DFT results

Compound  Symmetry  expt.  Theory  Remark  Result
tetragonal CdPb$_6$Te$_7$  I4/mmm  -  PET-OMAD-S (machine-learned potential)  -  shear modulus (Hill average) 20.23 GPa; Young's modulus (Hill average) 52.26 GPa; elastic constant C11 68.31 GPa; elastic constant C12 48.48 GPa; elastic constant C13 8.08 GPa; elastic constant C33 110.4 GPa
trigonal ZnTe  P$\bar{3}$m1  ZnTe (F-43m): highest zone-centre phonon = 176.8 cm⁻¹ (inelastic neutron scattering at room temperature)  rev-vdW-DF2  without LO-TO splitting  highest zone-center phonon 174 cm-1
rhombohedral Al$_2$NiCo$_2$  R3m  -  HSE06  doubtful  lowest optical phonon at the zone centre (negative if imaginary) -263.5 cm⁻¹
tetragonal InCu$_2$AgSe$_4$  I$\bar{4}$2m  -  PBEsol+DMFT  -  largest lasting moment of a d shell in the paramagnet 0.023 μB; largest instantaneous moment of a d shell 0.406 μB; mass enhancement of the quasiparticles 1.007